Formula	Symmetry	Case	experiment	Functional	Largest spin moment on one atom [μB]
Sr2UCu2S5	C2/m	(010) surface, 3.9 Å film	-	r2SCAN	1.919
triclinic MnSe₄TiV	No. 1	-	-	SCAN+rVV10	4.306
CaCuW2O8	P-1	-	-	r2SCAN	0.682
rhombohedral EuMo₆Se₈	No. 148	-	-	HSE03	6.897
cobaltkieserite (CoH₂O₅S)	-	-	-	OFR2	2.663
rhombohedral CsF₆Re	No. 148	-	-	LDA	1.480
B1 neodymium nitride	-	-	ordered moment 2.69 μB (for Nd, powder neutron diffraction)	HSE06	2.847
monoclinic Pt₃S₃Se₅V	No. 8	isolated sheet, layer count 2	-	rVV10	1.068